Calculated properties

Calculations on GaSb (gallium(III) antimonide) (Pa-3) with PET-OMAD-S (machine-learned potential) yield a bulk modulus of 47 GPa. When GaSb (F-43m) is measured, the bulk modulus is 55 GPa (crystalline).
Calculations on Ga3NiCo2 (P4/mmm) with MACE-MPA-0 (machine-learned potential) (remark: doubtful: it relaxed to a cell whose proportions differ from the given one's by over 8%) yield a bulk modulus of 168 GPa.
With MACE-MPA-0 (machine-learned potential), we obtain for NbTiBa2O6 (P4/mmm) a bulk modulus of 158 GPa.
Calculations on Sc3Ir2Hg3 (P-62m) (on the lattice of Sc3Ir2Ag3) with HSE06 yield a bulk modulus of 139 GPa.
Calculations on Cu2Ag5 (I4/mmm) with PBEsol yield a bulk modulus of 130 GPa.
With PET-MAD-S 1.6 (machine-learned potential), we obtain for TiPd2Ag4 (C2/m) a bulk modulus of 114 GPa.
Calculations on Ru2Mg2O7 (Fd-3m) with SevenNet-0 (machine-learned potential) yield a bulk modulus of 151 GPa.
Calculations on NiFe3Mn4 (I4/mmm) with rVV10 yield a bulk modulus of 193 GPa.
Calculations on Al3NP2 (P3m1) (cell parameters taken from Ga3NP2) with PET-OMat-S (machine-learned potential) yield a bulk modulus of 84 GPa.
Calculations on CsCl-type neptunium monoarsenide (Pm-3m) with PBEsol yield a bulk modulus of 109 GPa. In the lab, NpAs (Fm-3m) shows a bulk modulus of 70 GPa (high-pressure X-ray diffraction).
With SevenNet-0 (machine-learned potential), we obtain for SbGaCl6 (R-3) a bulk modulus of 16 GPa.
With MACE-MPA-0 (machine-learned potential), we obtain for CoIr2W (Cmcm) a bulk modulus of 366 GPa.
Calculations on MoVB2 (Amm2) with PET-OMat-S (machine-learned potential) yield a bulk modulus of 282 GPa.
Calculations on Co7Pb (I4/mmm) with PBEsol yield a bulk modulus of 183 GPa.
With PET-OMat-S (machine-learned potential), we obtain for Co4Sc5Ge (P4/mmm) a bulk modulus of 105 GPa.
With HSE06, we obtain for Cu2Mg2Sr (I4/mmm) a bulk modulus of 41 GPa.
Calculations on Al5NbW2 (I4/mmm) with PET-OMAD-S (machine-learned potential) yield a bulk modulus of 152 GPa.
With PET-OMAD-S (machine-learned potential), we obtain for HgPbSe2 (R-3m) a bulk modulus of 57 GPa.
With r2SCAN, we obtain for MgMo5S8 (F-43m) a bulk modulus of 131 GPa.
Calculations on Hf2CSb (P63/mmc) with SevenNet-0 (machine-learned potential) yield a bulk modulus of 123 GPa.
With HSE06, we obtain for D022 Pd3Ta a bulk modulus of 232 GPa.
With r2SCAN, we obtain for CdLaPS (R-3m) (cell parameters taken from LaZnPS) a bulk modulus of 85 GPa.
With HSE06, we obtain for Mn2HfSb2 (I4/mmm) a bulk modulus of 79 GPa.
Calculations on BiAg3Rb2KSb (R3m) with PET-OMat-S (machine-learned potential) yield a bulk modulus of 15 GPa.
Calculations on NaCl-type indium monophosphide with PBEsol yield a bulk modulus of 87 GPa. Experimentally, it has a bulk modulus of 130 GPa (NaCl, high-pressure phase, extrapolated to zero pressure, ADXD).
Calculations on Ni8Co3 (C2/m) with SevenNet-l3i5 (machine-learned potential) yield a bulk modulus of 228 GPa.
Calculations on Cu3Pd8 (C2/m) with EAM (force field) yield a bulk modulus of 177 GPa.
Calculations on GaNi7 (I4/mmm) with r2SCAN (remark: doubtful) yield a bulk modulus of 206 GPa.
Calculations on cubic Laves phase Ni2Ca with optPBE-vdW yield a bulk modulus of 91 GPa.
Calculations on Mg2Cd3Se4Te (Imm2) with MACE-MPA-0 (machine-learned potential) yield a bulk modulus of 40 GPa.
With PET-OMAD-S (machine-learned potential), we obtain for LuScNb2Si2 (Ima2) a bulk modulus of 105 GPa.
Calculations on InMn5 (Cmmm) with PBEsol yield a bulk modulus of 187 GPa.